First-principles data

C3H5NS2 [P-1] was studied in r²SCAN+D3(BJ), where its average electron effective mass equals 3.28 m_0.
RbYBiH [R3m] was studied in DFT-PBEsol, where its theoretical electronic band gap equals 1.63 eV.
AgIn [P6/mmm] was studied in SCAN, where its heat of formation equals -0.02 eV per atom.
Within MACE-MPA-0+D3(BJ) (machine-learned potential), Sr2PbO4 [I4/mmm] is found to have a heat of formation of -2.22 eV per atom. Experimentally, Sr2PbO4 (Pbam) has a formation enthalpy of -1565 kJ/mol, or -2.317 eV/atom (powder, 298.15 K, isoperibol solution calorimetry in 6M HCl).
VPtS3Se [Pm] was studied in vdW-DF-cx, where its net spin moment equals 0.16 μB per atom.
WS2 [P-6m2] was studied in r²SCAN+rVV10, where its hole eff. mass (directional harmonic avg.) equals 0.868 m_0. Experimentally, WS2 (single layer, P63/mmc) has a hole mass of 0.39 m_e (monolayer, film, 300 K, parabolic fit of ARPES bands).
Within HSE12s+SOC, Re2Ti2S3Te5 [P3m1] is found to have a theoretical electronic band gap of 0.00 eV.
Within DFT-r2SCAN, TiW [Cmmm] is found to have a crystal density of 11.98 g/cm³ and a mean nearest-neighbor separation of 2.741 Å.
GdCuSi [P4/nmm] was studied in PET-OMat-S (machine-learned potential), where its heat of formation equals -0.60 eV per atom.
Within DFT-PBEsol, Pb2S3 [P21/c] is found to have a heat of formation of -0.19 eV per atom.
NbAs [Cmcm] was studied in DFT-PBEsol, where its DOS near EF (about ±0.4 eV) equals 0.488 states/eV per atom, its Hill shear modulus equals 100.3 GPa, its modulus of elasticity (Hill average) equals 252.5 GPa, its polycrystalline Poisson's ratio ν (Hill average) equals 0.259, its polycrystalline longitudinal sound velocity equals 6.090 km/s and its isotropic aggregate VS equals 3.474 km/s.
Au6InGe [Fmmm] was studied in DFT-r2SCAN, where its DOS near EF (about ±0.4 eV) equals 0.306 states/eV per atom.